Computed values

ordered GaSe0.5S0.5, two-dimensional (2D) nanosheet, +2% equibiaxial in-plane strain by r2SCAN -> theoretical Eg 2.06 eV
α-Li3N, biaxially strained by +1% in the (0001) plane, cell otherwise fixed by PBE+D3(BJ) -> theoretical smallest direct gap 1.281 eV
HfLiGa (No. 187) by PET-OMAD-S (machine-learned potential) -> volume 16.4 A^3/atom
LiCrSiO4 (No. 62) by PBE+U -> E_form -2.77 eV atom⁻¹
TaVO5 (No. 107) by r2SCAN -> calculated density 4.352 g/cm3, mean distance to the closest neighbouring atom 1.800 Å, a-axis length 5.102 Å, c 9.144 Å, avg. NN distance at the V site (5 neighbors) 1.793 Å
Sr3Ni2O5 (Immm) by PBE -> E_form -1.98 eV atom⁻¹
monoclinic WO3 (No. 14) by PBE -> volume 14.4 A^3/atom; vs measured: volume 13.24 Å³/atom (diffraction)
C40 TaSi2 (P6222) by MACE-MPA-0 (machine-learned potential) -> volume 14.5 A^3/atom; vs measured: volume 14.47 Å³/atom (diffraction)
KNaO (No. 216) by PW91 -> me* 0.36 m0
Ti2MnRh (No. 123) by PET-OMat-S (machine-learned potential) -> E_form -0.63 eV atom⁻¹
NbPO5 (No. 129) by PBE -> volume 12.6 A^3/atom; vs measured: NbPO5 (P4/n): volume 11.97 Å³/atom (298 K, diffraction)
RuCu (No. 187) by PET-OMat-S (machine-learned potential) -> volume 13.1 A^3/atom